According to r2SCAN+rVV10, rhombohedral Cl1 Cs1 F6 in #166 (under uniaxial strain of +2% in the [11-20] direction) has an energy relative to the unstrained cell of 0.306 meV/atom and a uniaxial stress, positive in tension of 0.284 GPa.
At the PBEsol level, LuO2 in C2/m shows a lowest optical phonon at the zone centre (negative if imaginary) of 101.9 cm⁻¹, a mean lattice thermal conductivity at 300 K of 19.38 W/(m K) and a mean lattice thermal conductivity at 300 K with a single isotope of each element of 19.39 W/(m K).
According to r2SCAN, Mg2Y2LuIn in P-3m1 (+1.5% biaxial strain in the (0001) plane) has a strain normal to the (0001) plane of -0.339 %.
According to PET-OMat-S+D3(BJ) (machine-learned potential), MgGa2SiSb4 in I-42m has a lowest optical phonon at the zone centre (negative if imaginary) of 50.47 cm⁻¹.
According to PBEsol, InAl4PAs4 in R3m (-1.5% uniaxial strain along [0001]) (remark: doubtful) has a static permittivity of 12.2.
At the r2SCAN level, magnetite (Fe3O4) in #227 (under uniaxial strain of +1.5% in the [001] direction) shows a lowest optical phonon at the zone centre (negative if imaginary) of 133.1 cm⁻¹.
According to PBEsol, cubic H6 K1 Rh1 Sr1 in #216 ((110) in-plane biaxial strain of +3%, no out-of-plane cell relaxation) has a lowest optical phonon at the zone centre (negative if imaginary) of 102.0 cm⁻¹, a mean electronic relative permittivity of 3.624 and a long-wavelength refractive index (mean over directions) of 1.904.
At the r2SCAN+D3(BJ)-ATM level, trigonal Mo1 Re1 S3 Te1 in #156 (under an applied pressure of 1.5 GPa) shows a density of states within about 0.2 eV of the Fermi level of 0.382 states/eV per atom.
At the r2SCAN level, Cd3MoN4 in Pmn21 shows a mean electron mass of 1.12 m_e.
According to PET-OMat-S (machine-learned potential), rhombohedral Al5 P1 Sb4 in #160 has a bulk modulus of 53 GPa.
According to SevenNet-0 (machine-learned potential), hexagonal Co6 Mo1 Ta1 in #187 has a volume of 11.8 Å³/atom.
According to HSE06, tetragonal Hg1 Mg2 Zr2 in #139 (remark: without LO-TO splitting) has a top optical phonon of 252 cm-1.
According to r2SCAN, tetragonal Ta1 Ti2 Zn1 in #123 (remark: without LO-TO splitting) has a top optical phonon of 249 cm-1.
According to LDA, tetragonal Al4 As2 P1 Sb1 in #82 has a computed smallest direct gap of 1.016 eV.
According to PBEsol, Pb3SSeTe in P3m1 has a mean electron mass of 0.36 m_e.
According to r2SCAN, monoclinic Ag1 Ge1 In1 S2 Te2 in #5 has a bulk modulus of 29 GPa.
According to r2SCAN, orthorhombic Cd1 Mg3 S3 Se1 in #25 has a volume of 24.2 Å³/atom.
At the r2SCAN level, hexagonal B1 C1 Y1 in #187 shows a density of states within about 0.4 eV of the Fermi level of 0.127 states/eV per atom and a highest zone-centre vibration of the computed cell of 800.8 cm⁻¹.
At the RS-DDH level, rhombohedral Ba1 Li4 P2 in #166 (in the Li4BaAs2 lattice) shows a computed band gap of 1.46 eV.
When unstrained AgGaS2 (I-42d) is measured, the volume is 21.15 Å³/atom (diffraction). At the MACE-MPA-0 (machine-learned potential) level, chalcopyrite AgGaS2 in #122 ((001) in-plane biaxial strain of -3%) shows a volume of 21.8 Å³/atom.
At the r2SCAN level, tetragonal As2 La2 Ni1 in #139 shows a density of states within about 0.2 eV of the Fermi level of 0.282 states/eV per atom.
According to PET-OMat-S+D3(BJ) (machine-learned potential), bismuthinite (Bi2S3) (under uniaxial strain of -0.8% in the [001] direction) (remark: without LO-TO splitting) has a top optical phonon of 296 cm-1.
At the PBEsol level, tetragonal In3 Ti1 in #139 shows an elastic constant C13 of 47.28 GPa, an elastic constant C33 of 144.2 GPa, an elastic constant C44 of 45.63 GPa, a Poisson's ratio (Hill average) of 0.263, a longitudinal speed of sound in a polycrystal of 4.314 km/s and a transverse speed of sound in a polycrystal of 2.446 km/s.
At the rev-vdW-DF2 level, NbTi2Ru in P4/mmm shows a volume of 15.8 Å³/atom.